r²SCAN run on hexagonal Ti6SnBi2 [P-62m], in the Zr6SnBi2 lattice finished: elastic stiffness coefficient c33 = 64.22 GPa, elastic stiffness coefficient c44 = 18.11 GPa, Poisson's ratio from the Hill-averaged bulk and shear moduli = 0.335, longitudinal wave speed cL in a polycrystal = 2.857 km s⁻¹, transverse wave speed cT in a polycrystalline solid = 1.424 km s⁻¹, θD from the mean sound velocity = 165.6 K
vdW-DF3-opt2 run on C13H16Ru [P-1] (remark: doubtful: the cell isn't fully relaxed) finished: volume per atom = 8.1 A^3/atom; vs measured: volume 8.54 Å³/atom (100 K, diffraction)
GGA-PBEsol run on hexagonal ordered Fe3Al0.5Ga0.5Si2 [P6/mmm] finished: magnetization M = 0.67 Bohr magnetons per atom
GGA-PBEsol run on trigonal Hg2Cd4S3Se3 [P3m1] finished: E_form = -0.44 eV/atom
DFT-LDA run on cubic PtNiAl2 [Fm-3m] finished: bulk modulus B0 = 207 GPa
mBEEF run on trigonal CoCu2 [P-3m1] finished: magnetization M = 0.58 Bohr magnetons per atom
r²SCAN run on GeSe2 [Pbcn] finished: volume per atom = 24.5 A^3/atom
HSE run on PbBPO5 [P3121] finished: calculated Eg = 6.10 eV
GGA-PBEsol run on orthorhombic Sc3AsSeS [Imm2] finished: θD from the mean sound velocity = 432.9 K
r2SCAN+rVV10 run on trigonal VWMoSe6 [P3m1], in the NbWMoSe6 lattice finished: magnetization M = 0.11 Bohr magnetons per atom
SOGGA11 run on tetragonal LaCrCl2F4 [I4/mmm], -1% equibiaxial strain in (001) finished: magnetization M = 0.38 Bohr magnetons per atom
HSEsol+SOC run on tetragonal HfTa2Ge2 [P4/mbm], +2% uniaxial deformation along [110] finished: DOS near EF (about ±0.2 eV) = 0.188 states/eV per atom
r²SCAN run on tetragonal Ni2AuIn [P4/mmm] finished: DOS near EF (about ±0.2 eV) = 0.300 states/eV per atom, avg. Fermi velocity vF = 4.108 10⁵ m/s
HSE06+D3(BJ) run on triclinic C14H4Cl6N4 [P-1] finished: bulk modulus B0 = 12 GPa
r2SCAN+rVV10 run on trigonal Ti3Al3CN5 [P3m1] finished: DOS near EF (about ±0.4 eV) = 0.189 states/eV per atom
r²SCAN run on Lu4ScCd5 [P4/mmm] finished: E_form = -0.34 eV/atom
HSE run on tetragonal Y2SeO6 [I-42m], -2% equibiaxial strain in (110) finished: calculated direct gap Eg,dir = 5.611 eV
SevenNet-0 (machine-learned potential) run on Co6NiGe4 [P3m1] (remark: without LO-TO splitting) finished: maximum zone-center phonon frequency (no LO-TO splitting) = 308 cm-1
MS2 run on cubic TiRuRhTl [F-43m], in the TiRuRhAl lattice finished: DOS near EF (about ±0.2 eV) = 0.149 states/eV per atom
r²SCAN run on tetragonal NbNiNO [P4/nmm] finished: DOS near EF (about ±0.2 eV) = 0.430 states/eV per atom
HSE run on cubic CdSc2O4 [Fd-3m], at 4 GPa finished: volume per atom = 12.8 A^3/atom
r²SCAN run on FeMn [R-3m] (remark: not the ground state; doubtful) finished: DOS near EF (about ±0.2 eV) = 1.596 states/eV per atom, avg. Fermi velocity vF = 3.109 10⁵ m/s, energy relative to the Pmma phase = 91.58 meV per atom
r²SCAN run on Zr4GaSiC2 [P-6m2], +2.4% biaxial strain in the (10-10) plane finished: DOS near EF (about ±0.2 eV) = 0.355 states/eV per atom, E_strain = 16.98 meV per atom, average of the two in-plane principal stresses (tension taken as positive) = 6.613 GPa
HSE06+D3 run on Cl [C2/m] finished: calculated Eg = 3.85 eV
GGA-PBEsol run on Ba7Sb3N2 [I4/mmm], at 1.5 GPa finished: volume per atom = 32.7 A^3/atom
r²SCAN run on orthorhombic Hf2IrPdSi2 [Pmc21] finished: volume per atom = 15.8 A^3/atom
HSE run on trigonal MnFe2Co4Pt2 [P3m1], under biaxial strain of +2% in the (0001) plane, other dimensions fixed (remark: doubtful: the cells may be in different spin or electronic states, so their differences needn't come from the stated change) finished: DOS near EF (about ±0.2 eV) = 0.298 states/eV per atom, spin polarization near the Fermi level = -18.81 %, highest spin moment of any atom = 3.801 μ_B
r²SCAN run on W2Ag [Fmmm] finished: E_form = 0.47 eV/atom
GGA-PBEsol run on CsTaN2O8 [C2/m] finished: median optical transition energy = 7.369 eV
MACE-MPA-0 (machine-learned potential) run on tetragonal Cu2CdHfSe4 [I-42m], uniaxial [001] strain of +1%, laterally clamped finished: E_strain = 0.550 meV per atom, tension-positive uniaxial stress = 0.694 GPa
PET-OMat-S (machine-learned potential) run on V2NbGa2 [P4/mbm] finished: volume per atom = 15.2 A^3/atom
PET-OMAD-S (machine-learned potential) run on tetragonal SrMg6Al2 [P4/mmm] finished: volume per atom = 23.9 A^3/atom